Computed values

## monoclinic RhLi₂K₂O₄ [C2/m]
HISS results
remark: doubtful
calculated max. energy gap near E_F: 2.201 eV

## monoclinic WBaO₄ [C2/c], Ge substituting for W (Ge(W)), 1 in 4
DD-RSH-CAM results
remark: doubtful
calculated max. energy gap near E_F: 5.082 eV

## monoclinic ZnP₂, Bi substituting for P (Bi(P)) (site 1 of 4), 1 in 32
HSE12 results
remark: doubtful: the cell isn't fully relaxed
calculated max. energy gap near E_F: 1.296 eV
calculated highest occupied to lowest unoccupied eigenvalue gap: 1.296 eV
experiment: undoped ZnP2 (beta, monoclinic, P21/c): band gap 1.6 eV (exciton optical spectroscopy)

## LuOBr, 2D form
HSE06 results
calculated max. energy gap near E_F: 5.111 eV
calculated highest occupied to lowest unoccupied eigenvalue gap: 5.111 eV

## hexagonal Mo₂WTe₆ [P-6m2], neutral Te vacancy (V(Te)) (site 1 of 3), 36-atom cell
LC-ωPBE results
calculated max. energy gap near E_F: 4.715 eV
calculated highest occupied to lowest unoccupied eigenvalue gap: 4.715 eV

## orthorhombic Ti₂NiO₅ [Cmcm]
PBEsol results
calculated max. energy gap near E_F: 0.308 eV
calculated highest occupied to lowest unoccupied eigenvalue gap: 0.308 eV

## beta-Ge₃N₄, Sb substituting for N (Sb(N)) (site 2 of 2), 1 in 16
revPBE0 results
calculated max. energy gap near E_F: 1.181 eV

## rock-salt GaN, Eu substituting for Ga (Eu(Ga)), 1 in 27
N12 results
calculated max. energy gap near E_F: 0.638 eV
calculated highest occupied to lowest unoccupied eigenvalue gap: 0.000 eV
experiment: undoped GaN (hexagonal (C6v)): band gap 3.5 eV (single crystal, direct)

## tetragonal AlGa₃In₂Sb₆ [P-4m2], Tl substituting for In (Tl(In)), 12.5% Tl
HISS results
calculated max. energy gap near E_F: 0.938 eV
calculated highest occupied to lowest unoccupied eigenvalue gap: 0.938 eV

## Mg2SiO4 [Cmc21], Ca substituting for Mg (4-fold site), 1 in 12
DD-r2SCANH results
calculated max. energy gap near E_F: 8.485 eV
calculated highest occupied to lowest unoccupied eigenvalue gap: 8.485 eV
experiment: undoped Mg2SiO4 (forsterite, olivine, Pnma): band gap 8.8 eV (approximate)

## monoclinic BiAuO₂ [C2/m]
PBEsol results
calculated max. energy gap near E_F: 0.772 eV
calculated highest occupied to lowest unoccupied eigenvalue gap: 0.772 eV

## trigonal GaIn₃Se₂S₂ [P3m1], Al substituting for In (Al(In)) (site 4 of 6), 1 in 18
r2SCAN+D3(BJ) results
calculated max. energy gap near E_F: 0.999 eV
calculated highest occupied to lowest unoccupied eigenvalue gap: 0.999 eV

## monoclinic ZnCu₂GeS₃Te [Cm], Mn substituting for Cu (Mn(Cu)), 1 in 8
HSE06 results
remark: doubtful: the cell isn't fully relaxed
calculated max. energy gap near E_F: 0.897 eV
calculated highest occupied to lowest unoccupied eigenvalue gap: 0.000 eV
net magnetic moment of the simulation cell (spin only): 4.75 Bohr magnetons
maximum local spin moment: 4.413 Bohr magnetons

## orthorhombic ordered Ge₀.₅Si₀.₅O₂ [Pmmm], F substituting for O (F(O)) (next to 3 Ge), 1 in 32
HSE06 results
calculated max. energy gap near E_F: 4.458 eV
calculated highest occupied to lowest unoccupied eigenvalue gap: 0.000 eV

## orthorhombic IrCuGeS₄ [Imma]
PBEsol results
calculated max. energy gap near E_F: 0.568 eV
calculated highest occupied to lowest unoccupied eigenvalue gap: 0.568 eV

## hexagonal ZnBaCO₃F₂ [P6₃/m], B substituting for C (B(C)), 25% B
GW (G0W0@r2SCAN) results
calculated max. energy gap near E_F: 4.868 eV
calculated highest occupied to lowest unoccupied eigenvalue gap: 1.999 eV

## orthorhombic Al₅GaAs₆ [C222], B substituting for Al (B(Al)) (site 1 of 3), 1 in 10
evGW0@r2SCAN results
calculated max. energy gap near E_F: 1.680 eV
calculated highest occupied to lowest unoccupied eigenvalue gap: 1.680 eV

## CrGa2AlO6 [R3]
DD-r2SCANH results
calculated max. energy gap near E_F: 5.966 eV
calculated highest occupied to lowest unoccupied eigenvalue gap: 5.966 eV
maximum local spin moment: 2.612 Bohr magnetons

## stannite-type SnHgCu₂S₄, Li substituting for Cu (Li(Cu)), 1 in 8
HSE06 results
calculated max. energy gap near E_F: 0.954 eV
calculated highest occupied to lowest unoccupied eigenvalue gap: 0.954 eV
experiment: undoped SnHgCu2S4 (I-42m): band gap 0.83 eV (powder, UV/Vis/NIR diffuse reflectance)

## trigonal SnPb₂Se₂Te [P3m1], neutral Se vacancy (V(Se)) (next to 3 Pb and 3 Sn), 24-atom cell
HSE06 results
calculated max. energy gap near E_F: 0.312 eV
calculated highest occupied to lowest unoccupied eigenvalue gap: 0.312 eV

## tetragonal GaTlLi₂Se₄ [I-4]
HSE06 results
calculated max. energy gap near E_F: 2.205 eV
calculated highest occupied to lowest unoccupied eigenvalue gap: 2.205 eV

## monoclinic GeBiSbTe₄ [P2]
HSE06 results
calculated max. energy gap near E_F: 0.201 eV
calculated highest occupied to lowest unoccupied eigenvalue gap: 0.201 eV
experiment: GeBiSbTe4 (trigonal, R-3m): band gap 0.2 eV

## trigonal Mo₄S₅Se₂Te [P3m1]
HSE06+D3(BJ) results
calculated max. energy gap near E_F: 0.391 eV
calculated highest occupied to lowest unoccupied eigenvalue gap: 0.391 eV

## Y2BiSbO8 [Cmmm]
BLYP results
calculated max. energy gap near E_F: 1.455 eV
calculated highest occupied to lowest unoccupied eigenvalue gap: 0.495 eV

## monoclinic HfSe₃ [P2₁/m]
HSE06 results
calculated max. energy gap near E_F: 0.979 eV
calculated highest occupied to lowest unoccupied eigenvalue gap: 0.979 eV
experiment: optical gap 1.02 eV (ZrSe3 type, diffuse reflectance spectroscopy)

## trigonal ZnTlLiSe₂ [P3m1], In substituting for Tl (In(Tl)), 25% In
OFR2 results
calculated max. energy gap near E_F: 0.855 eV
calculated highest occupied to lowest unoccupied eigenvalue gap: 0.855 eV

## tetragonal Ga₂CuAsS₂ [I-4m2], Zn substituting for Ga (Zn(Ga)), 1 in 10
PBEsol results
calculated max. energy gap near E_F: 0.216 eV
calculated highest occupied to lowest unoccupied eigenvalue gap: 0.000 eV

## WMo3S4Te4 [Cm], P substituting for Te (site 4 of 4), 1 in 16
BEEF-vdW results
calculated max. energy gap near E_F: 0.312 eV
calculated highest occupied to lowest unoccupied eigenvalue gap: 0.000 eV

## hexagonal NiFrBr₃ [P6₃/mmc], neutral antisite Br on the Ni sublattice (Br(Ni)), 30-atom cell
HSE03 results
calculated max. energy gap near E_F: 1.634 eV
calculated highest occupied to lowest unoccupied eigenvalue gap: 1.286 eV
net magnetic moment of the simulation cell (spin only): 13 Bohr magnetons
maximum local spin moment: 1.639 Bohr magnetons

## Cd2SnSiO6 [R3], neutral O vacancy (next to 1 Si), 40-atom cell
EV93 results
calculated max. energy gap near E_F: 1.595 eV
calculated highest occupied to lowest unoccupied eigenvalue gap: 1.595 eV

## tetragonal ordered Hf₀.₅Zr₀.₅O₂ [I4₁md], Ti substituting for Hf (Ti(Hf)), 1 in 4
PBEsol results
calculated max. energy gap near E_F: 3.545 eV
calculated highest occupied to lowest unoccupied eigenvalue gap: 3.545 eV

## orthorhombic Li₂CsH₆N₃ [Cmcm], P substituting for N (P(N)) (5-fold site), 1 in 12
HSE03 results
calculated max. energy gap near E_F: 3.286 eV
calculated highest occupied to lowest unoccupied eigenvalue gap: 3.286 eV